crystal & symmetry & case & experiment & method & remark & result \\
\hline
AgF2 & No. 71 & +4.5% biaxial strain parallel to (010) & unstrained AgF2 (alpha-AgF2, Pbca): band gap 2.2 eV (ceramic, spectroscopic ellipsometry) & MS-B86bl & - & calculated band gap 0.00 eV \\
GaY3Se4S2 & No. 1 & +3.6% biaxial strain parallel to (001) & - & HSE06 hybrid DFT & - & calculated band gap 2.41 eV \\
CaPb2Te3 & I4/mmm & - & - & HSE06 hybrid DFT & - & density 6.812 g/cm³; mean distance to the nearest neighbour 3.223 Å; lattice constant a 4.580 Å; lattice constant c 19.46 Å; mean distance from the Te site to its 6 nearest neighbours 3.240 Å \\
IrCaNaH6 & No. 129 & +0.8% biaxial strain parallel to (001) & - & r2SCAN meta-GGA & - & electron effective mass 0.54 electron masses \\
NbSrPSe2 & No. 123 & - & - & r2SCAN meta-GGA & - & formation energy -1.01 eV per atom \\
AlCu4Ni2 & No. 160 & biaxially strained by -2.4% in the (0001) plane, cell otherwise fixed & - & HSE03 & - & density of states within about 0.2 eV of the Fermi level 0.289 states/eV per atom \\
Ni6PdCo2Fe3 & No. 25 & - & - & HSE06 hybrid DFT & - & calculated band gap 0.00 eV \\
Ga2Ir3Fe & No. 123 & -1% biaxial strain parallel to (110) & - & SevenNet-0 (machine-learned potential) & - & volume 14.0 Å³ per atom \\
In6BAs7 & No. 160 & - & - & r2SCAN meta-GGA & - & formation energy -0.18 eV per atom \\
NbAs6O12 & No. 148 & - & - & SevenNet-l3i5 (machine-learned potential) & without LO-TO splitting & highest zone-center phonon 841 cm⁻¹ \\
SnInAu & No. 12 & - & - & HSE06 hybrid DFT & doubtful: it includes the strain energy of another functional's geometry & formation energy -0.10 eV per atom \\
Ti2Tl2O7 & No. 12 & - & - & SCAN+rVV10 & - & volume 14.5 Å³ per atom \\
α-tetrathiafulvalene (C6H4S4) & - & at a pressure of 0.5 GPa & - & CAM-B3LYP & - & calculated smallest direct gap 5.089 eV \\
Al2Cu2NiPtNb2 & No. 115 & - & - & r2SCAN meta-GGA & - & density 9.027 g/cm³; mean distance to the nearest neighbour 2.619 Å; lattice constant a 4.266 Å; lattice constant c 6.275 Å; mean distance from the Nb site to its 14 nearest neighbours 2.824 Å \\
GaInNi2Fe4 & No. 115 & - & - & DFT (PBEsol) & - & volume 12.2 Å³ per atom \\
LaB6 & No. 123 & in the PuB6 lattice & - & PBEsol+SOC & - & density of states within about 0.4 eV of the Fermi level 0.129 states/eV per atom \\